{"compound": "orthorhombic zirconium hafnium oxide (ZrHf3O8)", "space_group": "#25", "method": "PBE", "volume [Å³/atom]": 21}
{"compound": "tetragonal Pb5S2Se2Te", "space_group": "#119", "system": "P = 0.5 GPa", "method": "SevenNet-l3i5 (machine-learned potential)", "volume [Å³/atom]": 35}
{"compound": "orthorhombic cadmium nitride (CdN2)", "space_group": "#33", "method": "PBEsol", "volume [Å³/atom]": 12}
{"compound": "orthorhombic rhenium boride (Re3B)", "space_group": "#63", "system": "P = 8 GPa", "method": "PET-OMAD-S (machine-learned potential)", "volume [Å³/atom]": 12, "observed": "Re3B (Cmcm) at ambient pressure: volume 12.21 Å³/atom (diffraction)"}
{"compound": "orthorhombic Al4P2BiSb", "space_group": "#25", "system": "+1.2% axial strain in the [010] direction", "method": "PBEsol", "volume [Å³/atom]": 25}
{"compound": "SnGeSe2", "space_group": "Pmc21", "system": "-0.75% biaxial strain in the (001) plane", "method": "rev-vdW-DF2", "volume [Å³/atom]": 25}
{"compound": "orthorhombic bismuth aluminum oxide (Bi2Al4O9)", "space_group": "#55", "system": "under biaxial strain of +1% in the (001) plane", "method": "PBEsol", "volume [Å³/atom]": 12, "observed": "unstrained Bi2Al4O9 (Pbam): volume 11.87 Å³/atom (diffraction)"}
{"compound": "monoclinic Ge8Si7C", "space_group": "#8", "system": "P = 2 GPa", "method": "MS2", "volume [Å³/atom]": 19}
{"compound": "NaNiO2", "space_group": "P21/c", "method": "PET-OMat-S (machine-learned potential)", "volume [Å³/atom]": 10, "observed": "NaNiO2 (C2/m): volume 9.98 Å³/atom (diffraction)"}
{"compound": "orthorhombic MnPBr", "space_group": "#29", "system": "without spin polarization", "method": "LDA", "volume [Å³/atom]": 16}
{"compound": "cubic calcium tantalum oxide (Ca2Ta2O7)", "space_group": "#227", "method": "MACE-MPA-0+D3(BJ) (machine-learned potential)", "volume [Å³/atom]": 13, "observed": "volume 12.67 Å³/atom (diffraction)"}
{"compound": "monoclinic SnSi3O8", "space_group": "#5", "method": "rigid-ion Morse (force field)", "volume [Å³/atom]": 15}
{"compound": "trigonal zirconium molybdenum nitride (ZrMoN2)", "space_group": "#164", "system": "+1% axial strain in the [1-100] direction", "method": "PBE", "volume [Å³/atom]": 11}
{"compound": "orthorhombic titanium niobium silicide (TiNbSi4)", "space_group": "#22", "system": "+0.8% axial strain in the [100] direction", "method": "PBEsol", "volume [Å³/atom]": 14}
{"compound": "monoclinic Ge2STe", "space_group": "#8", "system": "+1.2% axial strain in the [100] direction", "method": "rev-vdW-DF2", "volume [Å³/atom]": 25}
{"compound": "TaAs", "space_group": "I41md", "method": "PBE", "volume [Å³/atom]": 18}